LiAgSnSb2 (lithium silver tin antimonide) (space group P-4m2) by PBE+D3 -> calculated band gap 0.00 eV
NbWO4 (niobium tungsten oxide) (space group P-6m2), neutral point defect V(O) (next to 3 W), calculated in a cell of 24 atoms by BLYP (remark: doubtful) -> density of states within about 0.4 eV of the Fermi level 0.349 states/eV per atom
In3Al3SbP2As3 (space group P31m) by optB86b-vdW -> energy of mixing from InAlPAs and InAlSbAs in the P3m1 structure -9.203 meV/atom
ordered In0.8Ga0.2P0.4As0.6 (space group R3m) by PET-OMat-S (machine-learned potential) -> volume 27.2 Å³/atom
ordered In0.25Al0.25Ga0.5P (space group Cm) by HSE06@PBE -> calculated band gap 1.96 eV
ordered CdSnAs0.5P1.5 (space group C2), neutral point defect As(Cd), calculated in a cell of 32 atoms by AM05 (remark: doubtful) -> net spin moment of the cell 0.001 μB, largest spin moment on one atom 0.000 μB
In (indium), thin (001)-oriented layer, ~12 Å thick, outermost In replaced by Ag by PBEsol -> work function 4.16 eV
ordered Sn0.125Si0.375Ge0.5 (space group P-43m), neutral point defect V(Sn), pure-element reservoirs, 32-atom supercell by optB88-vdW (remark: doubtful: it includes the strain energy of another functional's geometry) -> formation energy 1.82 eV
pyrite-type OsS2 (space group Pa-3), P substituting for S, 1 in 32 by r2SCAN -> substitution energy 0.77 eV
ordered PbSe0.5Te0.5 (11-20) surface (space group R-3m), 4.5 Å thick layer by PBE -> calculated band gap 1.35 eV [experimental value: bulk PbSe0.5Te0.5 (alloy, Fm-3m): band gap 0.3 eV (300 K, optical gap)]
In2AlP2As (space group Imm2), neutral point defect V(As), calculated in a cell of 30 atoms by vdW-DF-cx (remark: doubtful) -> net spin moment of the cell 0.333 μB, largest spin moment on one atom 0.070 μB
CdZn2O3 (cadmium zinc oxide) (space group C2), (100) facet, 10.2 Å thick layer by PBE -> mean distance to the nearest neighbour 1.992 Å, distance between the film's outermost nuclei 8.495 Å, shortest distance between two atoms 1.884 Å
In6Se3Te2S (space group Cm) by PBEsol+D3 -> calculated smallest direct gap 0.205 eV
Co2NiCu intermetallic (space group Pmm2) by PBE -> density of states within about 0.4 eV of the Fermi level 1.113 states/eV per atom, spin polarisation near the Fermi level -68.58 %, largest spin moment on one atom 1.638 μB
BaSrF4 (space group R-3m), (11-20) surface, 8.6 Å film by HSE06@PBE -> electron affinity 0.79 eV
ordered In0.5Ga0.5Sb, thin (11-20)-oriented layer, film thickness ~9 Å by PBEsol -> calculated band gap 0.91 eV